DFT results

Crystal & Space group & Case & Method & Calculated widest gap near the Fermi level [eV] & Calculated gap between filled and empty levels [eV] & expt. \\
\hline
β-Si3N4 & P63/m & - & PW91 & 4.260 & 4.260 & Si3N4 (amorphous): band gap = 5.0 eV (approximate value) \\
ordered W$_{0.5}$Mo$_{0.5}$S$_{2}$ & R3m, no. 160 & neutral tungsten on the molybdenum site, supercell of 24 atoms & HSE06@PBE & 1.327 & 1.327 & W0.5Mo0.5S2 (R3m): band gap = 2.2 eV (nanostructure, 1 layer, 295 K, scanning tunnelling spectroscopy) \\
ordered InSe$_{0.5}$S$_{0.5}$ & P3m1, no. 156 & aluminum substituting for indium (site 3 of 4), 1 out of 16 & LDA & 0.334 & 0.334 & - \\
ScGa2AlN4 & P-42m & - & WC & 2.487 & 2.487 & - \\
Rb$_{2}$SBr$_{3}$I$_{3}$ & R3m, no. 160 & strontium substituting for rubidium (site 1 of 2), Sr doping level: 12.5% & PBE & 0.510 & 0.000 & - \\
alpha-GeS & - & iodine substituting for sulfur, 1 out of 16 & optB88-vdW & 1.054 & 0.000 & undoped GeS (orthorhombic, Pnma): band gap = 1.8 eV \\
3R-MoSe$_{2}$ & - & sulfur substituting for selenium (site 2 of 2), 1 out of 24 & HSE06@PBE & 1.297 & 1.297 & MoSe2 (3-layer polytype, R3m): optical gap = 1.51 eV (nanostructure, 2 layers, photoluminescence) \\
In$_{2}$Si$_{2}$O$_{7}$ & C2/m, no. 12 & nitrogen substituting for oxygen (site 2 of 3), N doping level: 7.14% & PBE+D3 & 1.437 & 0.654 & - \\